{"compound": "LaOs₂Hg₂C (lanthanum osmium mercury carbide)", "space_group": "P4/mmm", "method": "HSE06", "computed bandgap energy [eV]": 0.00}
{"compound": "Sc2CF2", "space_group": "R-3m", "method": "vdW-DF-cx", "remark": "doubtful: it includes the strain energy of another functional's geometry", "ΔEf [eV atom⁻¹]": -2.64}
{"compound": "C₄H₂₁NO₆", "space_group": "P2₁/m", "system": "at 2 GPa", "method": "r2SCAN+D4", "remark": "doubtful", "direction-averaged hole mass mh (harmonic mean) [mₑ]": 3.659}
{"compound": "PuPt intermetallic", "space_group": "Pm3̄m", "experiment": "PuPt (CrB type, Cmcm): saturation moment per atom 0.1 μB (approximate, magnetization)", "method": "LDA", "magnetic moment per atom [μB/atom]": 2.64}
{"compound": "CrP₂Se₆", "space_group": "R3", "system": "-1.5% biaxial strain in the (0001) plane", "method": "r2SCAN+rVV10", "magnetic moment per atom [μB/atom]": 0.22}
{"compound": "PdSe₂ (palladium selenide)", "space_group": "P2₁/c", "system": "-3% biaxial strain in the (010) plane", "method": "optPBE-vdW", "strain energy [meV/atom]": 13.30, "half-trace of the in-plane stress tensor (compression negative) [GPa]": -3.126}
{"compound": "Hf6SnBi2", "space_group": "P-62m", "method": "r2SCAN", "volume per atom [Å³/atom]": 22.8}
{"compound": "SrAg₆As₂ (strontium silver arsenide)", "space_group": "P4/mmm", "method": "r2SCAN", "density of states within about 0.2 eV of the Fermi energy [states/eV per atom]": 0.314}
{"compound": "Ra4SrTe5", "space_group": "R-3m", "method": "r2SCAN", "electron effective mass m* [mₑ]": 0.39}
{"compound": "CuCN", "space_group": "P6mm", "method": "HSE06", "computed min. direct gap [eV]": 3.547, "direction-averaged hole mass mh (harmonic mean) [mₑ]": 2.077}
{"compound": "Ag₂SSnTe₃Zn", "space_group": "Cm", "method": "r2SCAN", "ΔEf [eV atom⁻¹]": -0.30}
{"compound": "Al₄Ru₂CoCu intermetallic", "space_group": "Amm2", "system": "on the lattice of Ti4Ru2CoCu", "method": "r2SCAN", "magnetic moment per atom [μB/atom]": 0.06}
{"compound": "FeAu intermetallic", "space_group": "R3̄m", "system": "spins alternating (10-11) planes", "experiment": "FeAu (P4/mmm): ordered moment 2.5 μB (film, for Fe)", "method": "r2SCAN", "density of states within about 0.4 eV of the Fermi energy [states/eV per atom]": 0.790, "largest local magnetic moment (spin contribution) [μB]": 3.196, "ΔE relative to the FM-initialized calculation [meV per Fe atom]": 102.5}
{"compound": "Cd2InVAs4", "space_group": "I-4", "method": "HSE06", "remark": "doubtful: the k-points may have missed a band edge, or a crossing of bands", "computed bandgap energy [eV]": 0.57}
{"compound": "Cl₅MoORb₂", "space_group": "I4mm", "system": "-1% biaxial strain in the (110) plane", "method": "OFR2", "largest local magnetic moment (spin contribution) [μB]": 0.832}
{"compound": "AgF₆RbSi", "space_group": "P312", "method": "HSE06", "computed min. direct gap [eV]": 5.390}